Calculated properties

Formula  Symmetry  Case  experimental value  Theory  Cell volume per atom [Å^3/atom]
Sn₂Co  I4/mcm  ε_[001] = -0.75%, uniaxial  unstrained Sn2Co (I4/mcm): volume 18.42 Å³/atom (diffraction)  MACE-MPA-0 (machine-learned potential)  18.5
Ag₂SrTe₂  I4/mmm  -  -  rev-vdW-DF2  28.0
Zn₂CoGe  P6₃/mmc  -  -  r2SCAN  13.7
Ag₂MgSiS₂Se₂  C2  -  -  MS0  23.3
ordered Mg₀.₂₅Hg₀.₇₅Se₀.₇₅Te₀.₂₅  Pmm2  -  -  PBEsol  23.7
Ga₃In₃PSb₅  Pm  -  -  r2SCAN  30.3
Gd2Co2B3C  P1  at 3 GPa  -  MACE-MPA-0 (machine-learned potential)  12.9
Ni₃P  I-4  ε_[001] = -2.4%, uniaxial  unstrained Ni3P (I-4): volume 10.98 Å³/atom (diffraction)  MACE-MPA-0 (machine-learned potential)  10.9